DFT results

As measured, Co2FeGe (Fm-3m) has a saturation moment per atom of 1.498 μB (polycrystal, saturation magnetization).
Q: What does DFT-r2SCAN give for Heusler Co2FeGe [#225]?
A: The largest site-resolved magnetic moment is 3.12 μ_B, the magnetic polarization J is 1.51 T, the absolute spin polarisation at the Fermi level is 100 % and the energy by which FM order is favored over the best competing order is 179 meV per magnetic atom.

Q: What does r2SCAN+rVV10 give for Ba40MoCBi15O15 [Cm]?
A: The largest site-resolved magnetic moment is 4.50 μ_B, the magnetic polarization J is 0.00 T and the energy by which FM order is favored over the best competing order is -3 meV per magnetic atom.

Task: estimate the r2SCAN+U result for Ba8Cu6I2O15 [#225].
Answer: largest site-resolved magnetic moment 0.54 μ_B and magnetic polarization J 0.00 T

Q: What does DFT-r2SCAN give for Ta4Ni2Rh7Pt7 [#123] (remark: the magnetic order is undecided)?
A: The largest site-resolved magnetic moment is 0.40 μ_B, the magnetic polarization J is 0.06 T, the absolute spin polarisation at the Fermi level is 1 % and the energy by which FM order is favored over the best competing order is 0.0 meV per magnetic atom.

Task: estimate the DFT-r2SCAN result for Na3NiHfV3O12 [#206] (remark: the magnetic order is undecided).
Answer: largest site-resolved magnetic moment 1.64 μ_B, magnetic polarization J 0.10 T and energy by which FM order is favored over the best competing order 0.0 meV per magnetic atom

Q: What does DFT-PBEsol give for CrRuP [#189]?
A: The largest site-resolved magnetic moment is 2.12 μ_B, the magnetic polarization J is 0.00 T, the absolute spin polarisation at the Fermi level is 0.00 % and the energy by which FM order is favored over the best competing order is -129 meV per magnetic atom.

Q: What does DFT-r2SCAN give for Ta3Co2Si [#227]?
A: The largest site-resolved magnetic moment is 1.07 μ_B, the magnetic polarization J is 0.28 T, the absolute spin polarisation at the Fermi level is 8 % and the energy by which FM order is favored over the best competing order is 6 meV per magnetic atom.

Q: What does DFT-r2SCAN give for Sr6Ru5O18 [#143]?
A: The largest site-resolved magnetic moment is 1.34 μ_B, the magnetic polarization J is 0.06 T and the energy by which FM order is favored over the best competing order is -96 meV per magnetic atom.

Q: What does DFT-r2SCAN give for VFe3B4 [#59] (remark: the magnetic order is undecided)?
A: The largest site-resolved magnetic moment is 2.06 μ_B, the magnetic polarization J is 1.05 T, the absolute spin polarisation at the Fermi level is 36 % and the energy by which FM order is favored over the best competing order is 0.0 meV per magnetic atom.

Task: estimate the DFT-r2SCAN result for UZrC2 [#166].
Answer: largest site-resolved magnetic moment 0.84 μ_B, magnetic polarization J 0.00 T, absolute spin polarisation at the Fermi level 0.00 % and energy by which FM order is favored over the best competing order -21 meV per magnetic atom

Q: What does DFT-r2SCAN give for V5S4 [#87]?
A: The largest site-resolved magnetic moment is 1.36 μ_B and the magnetic polarization J is 0.00 T.

Q: What does r2SCAN+rVV10 give for Li2PaBr6 [P-31m] (remark: the magnetic order is undecided)?
A: The largest site-resolved magnetic moment is 0.97 μ_B, the magnetic polarization J is 0.05 T and the energy by which FM order is favored over the best competing order is 0.0 meV per magnetic atom.

Task: estimate the r2SCAN+U result for ZnMnMo4O8 [F-43m].
Answer: largest site-resolved magnetic moment 4.07 μ_B, magnetic polarization J 0.00 T and energy by which FM order is favored over the best competing order -172 meV per magnetic atom

Q: What does DFT-r2SCAN give for Cr9S14 [P6/m] (remark: the magnetic order is undecided)?
A: The largest site-resolved magnetic moment is 2.58 μ_B, the magnetic polarization J is 0.17 T, the absolute spin polarisation at the Fermi level is 100 % and the energy by which FM order is favored over the best competing order is -7 meV per magnetic atom.

Q: What does DFT-r2SCAN give for CeZr2C2N [#129] (remark: the magnetic order is undecided)?
A: The largest site-resolved magnetic moment is 0.24 μ_B, the magnetic polarization J is 0.04 T, the absolute spin polarisation at the Fermi level is 43 % and the energy by which FM order is favored over the best competing order is 2 meV per magnetic atom.

Task: estimate the DFT-r2SCAN result for Ba3Sc10Ru8 [#63] (remark: the magnetic order is undecided).
Answer: largest site-resolved magnetic moment 0.15 μ_B, magnetic polarization J 0.00 T, absolute spin polarisation at the Fermi level 0.00 % and energy by which FM order is favored over the best competing order -1 meV per magnetic atom